We ran r2SCAN+rVV10 on nickel manganese vanadium oxide (Ni₂Mn₃V₃O₁₂) [R3] and found that its volume per atom is 9.8 Å³ per atom.
We ran DFT (PBE) on sodium silver arsenide (Na₂AgAs) [Cmcm] and found that its volume per atom is 23.4 Å³ per atom. In experiments on Na2AgAs (C2221), the volume is 22.60 Å³/atom (diffraction).
We ran r2SCAN meta-GGA on ScNiGa [P-62m] and found that its volume per atom is 15.3 Å³ per atom.
When GeICl [P3m1] is calculated with rev-vdW-DF2, the volume per atom is 30.4 Å³ per atom.
We ran r2SCAN+rVV10 on barium rhodium tantalum selenide (Ba₂RhTaSe₆) [P3̄m1] and found that its volume per atom is 25.8 Å³ per atom.
When boron(III) fluoride [P4₁2₁2] is calculated with r2SCAN+D4, the volume per atom is 13.1 Å³ per atom. In the lab, BF3 (P-1) shows a volume of 14.54 Å³/atom (diffraction).
When ordered Sr₁.₂₅Ca₀.₇₅Si [Pm] is calculated with r2SCAN meta-GGA, the volume per atom is 31.0 Å³ per atom.
When technetium osmium carbide (Tc₂OsC) [P6̄m2] is calculated with r2SCAN meta-GGA, the volume per atom is 12.0 Å³ per atom.
We ran r2SCAN+U on potassium copper iron fluoride (K₂CuFeF₆) [Fm3̄m] and found that its volume per atom is 13.8 Å³ per atom.
When calcium carbonate [P2₁3] is calculated with DFT (PBE), the volume per atom is 12.9 Å³ per atom. In the lab, CaCO3 (R-3c) shows a volume of 12.14 Å³/atom (diffraction).
We ran r2SCAN+rVV10 on PbU₂O₄Cl₄ [C2/m] and found that its volume per atom is 22.6 Å³ per atom.
We ran r2SCAN meta-GGA on magnesium nickel boride (Mg₃Ni₇B₂) [R3̄m] and found that its volume per atom is 11.6 Å³ per atom.